compound & symmetry & case & theory & remark & result & expt. \\
\hline
tetragonal HfZrO$_{4}$ & I4$_{1}$/a & +3% equibiaxial strain in (001) & rVV10 & doubtful & reciprocal of the direction-averaged inverse hole effective mass 1.384 m_e & - \\
rhombohedral Ge$_{3}$Si & R3m & +3.6% [0001]/[11$\bar{2}$0] shear strain & GFN1-xTB (tight binding) & - & energy relative to the unstrained structure 3.181 meV/atom; σ$_{shear}$ 1.194 GPa & - \\
hexagonal WMo$_{2}$N$_{3}$ & P$\bar{6}$m2 & - & r²SCAN & - & average volume per atom 10 Å³/atom & - \\
tetragonal Fe$_{2}$CoNi & P4/mmm & -0.5% equibiaxial strain in (001) & DFT-LDA & - & total magnetic moment per atom 1.9 Bohr magnetons per atom & - \\
monoclinic W₂Ti₂SeSTe₆ & Pm, #6 & - & rev-vdW-DF2 & - & mean Ti-site bond distance (CN = 6) 2.711 Å & - \\
zinc-blende AlP & F-43m & - & mBJ & - & theoretical min. direct gap 4.047 eV & smallest direct gap = 3.63 eV (zincblende, 4 K, optical) \\
La2YAl3O9 & Cmmm & +3.6% biaxial strain in the (001) plane, other dimensions held & HSE06@PBE & - & theoretical band-gap energy 4.5 eV & - \\
Li2HfWO6 & R3 & +3.6% uniaxial strain along [0001], other dimensions held & GGA-PBE & - & theoretical band-gap energy 3.0 eV & - \\
hexagonal MoSSe & P$\bar{6}$m2 & - & DFT-LDA & - & theoretical min. direct gap 0.880 eV & - \\
rocksalt AlAs & Fm$\bar{3}$m & - & WC & doubtful: it includes the strain energy of another functional's geometry & relative energy vs. the sphalerite-type polymorph 212.9 meV/atom & - \\
monoclinic Ru$_{2}$MoNi & P2/m & - & GGA-PBEsol & - & average volume per atom 13 Å³/atom & - \\
orthorhombic La$_{2}$AuGe$_{3}$Si$_{3}$ & Amm2 & - & SevenNet-0 (machine-learned potential) & - & lowest zone-center optical phonon frequency (negative if imaginary) -124.7 cm⁻¹ & - \\
orthorhombic YNbO$_{4}$ & Cmmm & - & HSE06@PBE & - & theoretical band-gap energy 4.3 eV & YNbO4 (monoclinic fergusonite, C2/c): band gap = 4.55 eV (powder, UV-vis diffuse reflectance) \\
monoclinic SnGeSi$_{2}$O$_{8}$ & Pm & -2% equibiaxial strain in (001) & GGA-PBEsol & - & lattice constant a 4.275 Å; lattice parameter b 2.813 Å; lattice constant c 9.083 Å; crystal density 5.709 g/cc; mean NN distance 1.831 Å; smallest first-neighbour distance of oxygen 1.788 Å & - \\
MgCdSeTe & Pmm2 & - & DFT-LDA & - & reciprocal of the direction-averaged inverse hole effective mass 0.266 m_e & - \\
orthorhombic CrMnAs$_{2}$ & Pmc2$_{1}$ & - & GGA-PBEsol & doubtful & near-Fermi-level density of states (DOS, window half-width ≈ 0.2 eV) 0.538 states/eV per atom; electron spin polarization in an energy window around E$_{F}$ -23.48 % & - \\
tetragonal SrTiO$_{3}$ & I4/mcm & (001) biaxial strain, ε$_{∥}$ = -3.6%, ε$_{⊥}$ = 0 & GGA-PBE & doubtful & reciprocal of the direction-averaged inverse hole effective mass 1.696 m_e & - \\
trigonal In$_{2}$GaP$_{2}$As & P3m1 & - & GFN1-xTB (tight binding) & - & average volume per atom 25 Å³/atom & - \\
tetragonal Li$_{2}$CdTa$_{2}$O$_{7}$ & I4/mmm & - & MACE-MPA-0 (machine-learned potential) & - & average volume per atom 12 Å³/atom & - \\
tetragonal Ti$_{2}$PtCo & P4/mmm & - & RPBE & doubtful & average Fermi velocity 2.865 10⁵ m/s & - \\
rhombohedral YSc$_{2}$Al$_{2}$N$_{5}$ & R3m & - & MACE-MPA-0 (machine-learned potential) & - & bulk modulus B 198 GPa & - \\
tetragonal KCuTiN₂ & P4̄m2, #115 & - & DFT-LDA & doubtful & electron band mass 0.85 m_e & - \\
Sr5Cr5Si6 & Cm & on the lattice of Sr5Mo5Si6 & GGA-PBEsol & doubtful & theoretical band-gap energy 0.0 eV & - \\
L10 NiFe & P4/mmm & - & EAM (force field) & - & stiffness matrix element C44 101.8 GPa; VRH Poisson's ratio 0.331; longitudinal sound velocity v$_{l}$ (polycrystalline) 4.993 km/s; v$_{t}$ (polycrystal) 2.510 km/s; Θ$_{D}$ (elastic) 373.1 K & NiFe (alloy, Fm-3m): Debye temperature = 419 K (from elastic constants, from low-temperature single-crystal elastic constants) \\
orthorhombic Pb$_{2}$SnSe$_{3}$ & Pmmm & pressure: 3 GPa & GGA-PBE & - & average volume per atom 25 Å³/atom & - \\
trigonal WMoS$_{2}$Se$_{2}$ & P3m1 & +1% equibiaxial strain in (0001) & DFT-LDA & doubtful: the k-points may have missed a band edge, or a crossing of bands & electron band mass 0.54 m_e & - \\
In3AlN3Sb & Pmm2 & - & BLYP & - & average volume per atom 20 Å³/atom & - \\
Si4C & C2/m & at 3 GPa & GGA-PBEsol & - & average volume per atom 16 Å³/atom & - \\
cubic RbO$_{4}$Cl & F$\bar{4}$3m & at the lattice parameters of CsO$_{4}$Cl & HSE & - & theoretical band-gap energy 6.7 eV & - \\
GaAl2Sb3 & Cc & - & RPBE & doubtful: it includes the strain energy of another functional's geometry & formation enthalpy -0.2 eV atom⁻¹ & - \\
L10 TiGa & - & - & SevenNet-0 (machine-learned potential) & - & average volume per atom 16 Å³/atom & - \\
tetragonal Ba$_{2}$ZrSnO$_{6}$ & P4/mmm & +1.2% equibiaxial strain in (110) & GGA-PBEsol & - & energy relative to the unstrained structure 3.850 meV/atom; avg. in-plane stress (+ = tension) 3.776 GPa & - \\